{"formula": "Mg2La3ScZr2O2", "sg": "Fmmm, orthorhombic", "xc": "r²SCAN", "volume [Å³/atom]": 22.3}
{"formula": "MgGeTeO6", "sg": "P312, trigonal", "xc": "AK13", "remark": "doubtful", "hole mass (harmonic mean over directions) [m_e]": 3.572}
{"formula": "SnPbGe3Si3", "sg": "Pm, monoclinic", "case": "biaxially strained by -1% in the (001) plane", "xc": "PET-OMAD-S (machine-learned potential)", "volume [Å³/atom]": 24.4}
{"formula": "Zr2Ru", "sg": "I4/mmm, tetragonal", "xc": "PET-OMAD-S (machine-learned potential)", "shear modulus (Hill average) [GPa]": 62.29, "Young's modulus (Hill average) [GPa]": 161.3, "elastic constant C11 [GPa]": 253.2, "elastic constant C12 [GPa]": 81.91, "elastic constant C13 [GPa]": 81.28, "elastic constant C33 [GPa]": 193.8}
{"formula": "Pb3Ge2Se2Te3", "sg": "R3m, rhombohedral", "xc": "BLYP", "remark": "doubtful: it includes the strain energy of another functional's geometry", "energy of formation [eV/atom]": -0.36}
{"formula": "stannous telluride (SnTe)", "sg": "Cmcm, orthorhombic", "experimental value": "SnTe (Fm-3m): volume = 31.11 Å³/atom (diffraction)", "xc": "HSE06+D3(BJ)", "volume [Å³/atom]": 35.2}
{"formula": "In4Al4NAs7", "sg": "R3m, rhombohedral", "xc": "HISS", "calculated band gap [eV]": 0.34}
{"formula": "AlGa2PBi2", "sg": "I-4m2, tetragonal", "xc": "HSE06", "calculated band gap [eV]": 0.00}
{"formula": "Be3SO2", "sg": "Cmc21, orthorhombic", "xc": "HSE06", "highest zone-centre vibration of the computed cell [cm⁻¹]": 767.9, "energy of mixing from BeO and BeS in the P63mc structure [meV/atom]": 213.0}
{"formula": "Al2PSb", "sg": "R3m", "case": "-4.5% biaxial strain in the (10-10) plane, other dimensions held", "xc": "CAM-B3LYP", "calculated band gap [eV]": 3.28}
{"formula": "D019 Fe3Sn", "case": "uniaxial strain ε = -1% along [1-100]", "experimental value": "unstrained Fe3Sn (P63/mmc): volume = 13.98 Å³/atom (diffraction)", "xc": "HSE06", "volume [Å³/atom]": 14.8}
{"formula": "MoW3", "sg": "P2/m", "case": "on the lattice of TiW3", "xc": "HSE06", "calculated band gap [eV]": 0.00}
{"formula": "SrPbF4", "sg": "R-3m, rhombohedral", "xc": "r²SCAN", "remark": "without LO-TO splitting", "top optical phonon [cm-1]": 311}
{"formula": "rhombohedral barium metatitanate", "sg": "R3m, rhombohedral", "case": "uniaxial strain ε = +2.25% along [11-20]", "xc": "optB86b-vdW", "energy relative to the unstrained cell [meV/atom]": 3.003, "uniaxial stress, positive in tension [GPa]": 3.817}
{"formula": "Pt3Ni2Cu", "sg": "P4/mmm", "xc": "PET-OMat-S (machine-learned potential)", "energy of formation [eV/atom]": -0.11}
{"formula": "zinc monosulfide (ZnS)", "sg": "P3m1, trigonal", "case": "biaxially strained by +1.6% in the (0001) plane", "experimental value": "unstrained ZnS (zincblende, F-43m): band gap = 3.8 eV (direct)", "xc": "r²SCAN", "calculated band gap [eV]": 2.60}
{"formula": "Sn2TiTe6", "sg": "C2/m", "xc": "rVV10", "density [g/cm³]": 6.100, "mean distance to the nearest neighbour [Å]": 2.904, "lattice constant a [Å]": 14.73, "lattice constant b [Å]": 4.079, "lattice constant c [Å]": 9.584, "β of the conventional cell [°]": 96.69}
{"formula": "TaTi3Mo4", "sg": "Pmmm, orthorhombic", "xc": "r²SCAN", "lowest optical phonon at the zone centre (negative if imaginary) [cm⁻¹]": 73.37}
{"formula": "Pd2B", "sg": "Pnnm, orthorhombic", "case": "uniaxial strain ε = -1% along [001]", "xc": "PBEsol", "density of states within about 0.2 eV of the Fermi level [states/eV per atom]": 0.264, "energy relative to the unstrained cell [meV/atom]": 0.561, "uniaxial stress, positive in tension [GPa]": -1.556}
{"formula": "In2Al2AsSb3", "sg": "P3m1", "xc": "PBEsol+SOC", "volume [Å³/atom]": 30.2}
{"formula": "Cd3PFI2", "sg": "Pm", "xc": "MS-PBEl", "remark": "doubtful", "hole mass (harmonic mean over directions) [m_e]": 0.361}
{"formula": "Al4SnSiTe2", "sg": "I-4, tetragonal", "xc": "LDA", "bulk modulus [GPa]": 53}
{"formula": "TiAgAl", "sg": "P63/mmc, hexagonal", "xc": "PBEsol", "lowest optical phonon at the zone centre (negative if imaginary) [cm⁻¹]": 85.04}
{"formula": "ZrRuFeSn", "sg": "F-43m, cubic", "case": "uniaxial strain ε = +2.4% along [110]", "xc": "rMS-RPBEl", "volume [Å³/atom]": 16.1}